DFT results

Mn1 N2 W1 in P6$_{3}$/mmc
functional: DFT-PBEsol
lattice constant a: 2.829 Å
lattice constant c: 10.59 Å
experimental value: a = 2.922, c = 10.897 Å (β, X-ray powder diffraction)

Ca5InGa2 in I4/mcm, Zn substituting for Ga, 12.5% Zn
functional: DFT-r2SCAN
lattice constant a: 8.077 Å
lattice constant c: 14.91 Å
mean distance from the doped site to its nearest neighbour: 2.452 Å
change in volume per atom: -0.051 %

ordered PtSSe$_{0.75}$Te$_{0.25}$ in P3m1
functional: rVV10
lattice constant a: 3.757 Å
lattice constant c: 20.67 Å

AuCl in I41/amd
functional: DFT-HSE06
lattice constant a: 7.134 Å
lattice constant c: 8.991 Å
experimental value: a = 6.734, c = 8.674 Å (single crystal)

Ca1 La2 Pd1 Pt2 Sn3 in Amm2
functional: DFT-r2SCAN
lattice constant a: 4.190 Å
lattice constant b: 13.22 Å
lattice constant c: 7.577 Å
density: 9.265 g/cm³
mean distance to the nearest neighbour: 2.920 Å
shortest distance between two atoms: 2.813 Å

Hf1 K2 Nb1 O6 in Fm$\bar{3}$m, potassium-site barium (BaK), 1 out of 8
functional: DFT-r2SCAN
lattice constant a: 8.157 Å
mean distance from the doped site to its 12 nearest neighbours: 2.853 Å
change in volume per atom: 0.458 %

ilmenite-type calcium stannate, calcium-site lutetium (LuCa), x_Lu = 25%
functional: DFT-r2SCAN
lattice constant a: 5.574 Å
lattice constant c: 15.04 Å
mean distance from the doped site to its 6 nearest neighbours: 2.246 Å
change in volume per atom: 0.867 %

Fe4 P2 Zr1 in P4$_{2}$/mnm
functional: DFT-PBEsol
lattice constant a: 6.809 Å
lattice constant c: 3.511 Å

ordered In$_{0.75}$Ga$_{0.25}$As$_{0.5}$Sb$_{0.5}$ in Pmm2, antimony-site tellurium (TeSb), 1 out of 8
functional: DFT-r2SCAN
lattice constant a: 4.444 Å
lattice constant b: 8.799 Å
lattice constant c: 6.235 Å
mean distance from the doped site to its 4 nearest neighbours: 2.873 Å
change in volume per atom: 0.845 %

Cd2 Pb4 Sn1 Te7 in Cm
functional: DFT-r2SCAN
lattice constant a: 7.816 Å
lattice constant b: 4.513 Å
lattice constant c: 25.90 Å

Cu3Au-type Pt$_{3}$In, indium-site arsenic (AsIn), x_As = 12.5%
functional: DFT-r2SCAN
lattice constant a: 4.007 Å
mean distance from the doped site to its 12 nearest neighbours: 2.817 Å
change in volume per atom: -0.546 %

ferric arsenate (FeAsO$_{4}$) in C2, iron-site tin (SnFe), 1 out of 4
functional: DFT-PBEsol
lattice constant a: 7.443 Å
lattice constant b: 7.868 Å
lattice constant c: 5.261 Å
mean distance from the doped site to its 4 nearest neighbours: 1.965 Å
change in volume per atom: -0.802 %